Calculated properties

formula, symmetry, system, functional, remark, result, measured
HgTe, P3221, -, DFT-PBEsol, -, computed E_gap 0.38 eV, HgTe (phase not stated): band gap 0.0 eV (zero-gap material)
Al₂CdTe₄, I4₁/amd, "silver substitutional on cadmium, substitution level 1/4", LAK, -, computed largest E_g near the Fermi energy 1.024 eV; computed HOMO-LUMO gap 0.000 eV, -
Au₂Mn, I4/mmm, "(001) facet, 4.3 Å thick film", DFT-PBEsol, -, surface energy σ 1.48 J m⁻², -
β-InSe, P6₃/mmc, -, PBE0@PBE, -, computed largest E_g near the Fermi energy 1.735 eV; computed HOMO-LUMO gap 1.735 eV, "band gap 1.34 eV (12 K, photoluminescence)"
GaSe, -, two-dimensional (2D) nanosheet, DFT-r2SCAN, -, lattice parameter a 3.767 Å; thickness between the outermost atoms 4.754 Å, -
CoGe₂IrMn₂, P6̄m2, "(112̄0) facet, 6.2 Å thick film", SevenNet-l3i5 (machine-learned potential), -, surface energy σ 1.45 J m⁻², -
EuAg3Au2, Cmmm, -, DFT-PBE, doubtful, average DOS within approximately ±0.4 eV of the Fermi level 0.928 states/eV per atom; spin polarisation in the vicinity of the Fermi level 56.82 %, -
CaCu₅, P6/mmm, "tantalum substitutional on calcium, 25% Ta substitution", revTPSS, -, average DOS within approximately ±0.4 eV of the Fermi level 0.511 states/eV per atom, -
C₂SiZr, R3m, "(112̄0) facet, 6.6 Å thick film", DFT (LDA), -, computed E_gap 0.69 eV, -
Mo₂W, -, "thin (010)-oriented layer, ~9 Å slab cut parallel to {110} of the cubic parent structure, with Re occupying the outermost Mo sites", vdW-DF, -, workfunction 4.57 eV, -
CGe₄Si, Cm, -, DFT-PBEsol, -, volumetric mass density 4.887 g/cm^3; mean nearest-neighbour distance 2.162 Å; lattice parameter a 19.59 Å; b-axis lattice constant 3.572 Å; lattice parameter c 6.847 Å; conventional unit-cell parameter β 110.3 deg, -
MoAs, I41md, "(110) surface, 8.2 Å film", DFT-PBEsol, -, mean nearest-neighbour distance 2.467 Å; film thickness (nucleus to nucleus) 7.220 Å; shortest interatomic contact 2.382 Å, -
Al₂AsP, P3m1, "(112̄0) facet, 4.0 Å thick film", HSE06@PBE, -, electron affinity 3.41 eV, -
Ga4Al3As7, Cm, "neutral Al-on-As antisite (site 3 of 7), 42-atom cell, from the pure elements", DFT-PBE, -, E_f 3.02 eV, -
Sn, I4/mmm, -, r²SCAN+rVV10, -, elastic stiffness constant C44 20.63 GPa, -
rutile O₂Ti, P4₂/mnm, "(100) facet, 9.2 Å thick film", Buckingham (force field), -, surface energy σ 2.10 J m⁻², "O2Ti (rutile, P42/mnm): mean surface energy 2.2 J/m² (anhydrous surface)"
CoNbRuTi, Imma, -, DFT-PBE, -, average DOS within approximately ±0.4 eV of the Fermi level 0.819 states/eV per atom; spin polarisation in the vicinity of the Fermi level 18.87 %; largest local magnetic moment (spin contribution) 1.329 μ_B, -
Ge₄S₂SeTe, Pm, -, DFT-r2SCAN, doubtful: it includes the strain energy of another functional's geometry, heat of formation -0.15 eV atom⁻¹, -
C₅NbTa₄, C2/m, "nitrogen substitutional on carbon (next to 6 Ta), substitution level 1/15", MACE-MPA-0 (machine-learned potential), -, substitution energy E_sub -0.76 eV, -
Ge₅Si₃, P4̄3m, -, DFT-PBEsol, -, computed largest E_g near the Fermi energy 0.302 eV; computed HOMO-LUMO gap 0.302 eV, -
Mg₂Si, -, "thin (110)-oriented layer, about 11 Å thick, with calcium in place of the outermost magnesium", DFT-PBE, -, mean nearest-neighbour distance 2.761 Å; thickness between the outermost atoms 9.582 Å; nearest-neighbour distance from a substitution site to the rest of the slab 2.777 Å, -
Ge₃Si₅Sn₆, Cm, -, PBE+D3(BJ)+SOC, -, average DOS within approximately ±0.4 eV of the Fermi level 0.101 states/eV per atom, -
Mo₂Ta₃W, Amm2, "(010) facet, 8.0 Å thick film", DFT-r2SCAN, -, average DOS within approximately ±0.2 eV of the Fermi level 0.941 states/eV per atom, -
Al₄S₂SeTe, -, "neutral tellurium-site vacancy in a sheet, 32-atom simulation cell, with respect to the elemental phases", DFT-PBEsol, -, E_f 1.78 eV, -
TbLaCo4, F-43m, "Y substituting for Tb, 1 in 4", DFT-r2SCAN, doubtful: it includes the strain energy of another functional's geometry, substitution energy E_sub -0.24 eV, -
rock-salt SrO, Fm-3m, "(110) surface, 5.4 Å film", DFT-r2SCAN, -, ionization potential (IP) 2.90 eV, -
BN, -, "tin substitutional on boron in a sheet, in-plane ε_xx = ε_yy = +1.6%, 1/16 substitution", PBEsol+D3(BJ), doubtful, electron affinity 4.75 eV, -
BGa₂Ti₆, P6̄2m, -, PET-OMAD-S (machine-learned potential), -, compression modulus 124 GPa, -
Ga3Al2BP6, Cm, -, DFT-PBE, -, V/N 19.1 Å³/atom, -
wurtzite CdTe, -, "bismuth substitutional on tellurium, doped with 5.56% bismuth and biaxially strained by -3% in the (0001) plane", DFT-HSE06, -, computed largest E_g near the Fermi energy 0.593 eV; computed HOMO-LUMO gap 0.190 eV; total spin moment per cell 1 μ_B; largest local magnetic moment (spin contribution) 0.339 μ_B, "CdTe (P63mc): band gap 1.47 eV (film, UV-Vis absorption)"
Cd₂SSe, P4̄m2, "antimony substitutional on selenium, substitution level 1/8", DFT (LDA), -, computed HOMO-LUMO gap 0.000 eV, -
GaIn₃PSb₃, Amm2, -, MACE-MPA-0 (machine-learned potential), -, compression modulus 44 GPa, -